Calculated properties

compound  symmetry  system  method  computed energy gap [eV]  lab value
NaO4I  I41/a, no. 88  -  AM05  1.94  -
AsNbO4  Pmn21  +2.4% uniaxial strain along [001], other dimensions held  HSE06@PBE  4.12  -
MgZnSi2O6  R3  -  PBE+D3(BJ)  4.70  -
SnWO5  Pm, no. 6  at 4 gigapascals  PW91  0.46  -
Mg2CuGeO4  Cm, no. 8  -  PBE  0.00  -
MgCoF4  Cmmm, no. 65  -  HSE06  5.01  -
ordered BaZr0.5Ti0.5O3  Fm-3m, no. 225  +1% biaxial strain parallel to (001)  SCAN  2.74  unstrained BaZr0.5Ti0.5O3 (alloy, Pm-3m): band gap 3.3 eV (diffuse reflectance)
InGaTe2  I4/mcm  +2.4% uniaxial strain along [001], other dimensions held  PBE  0.00  -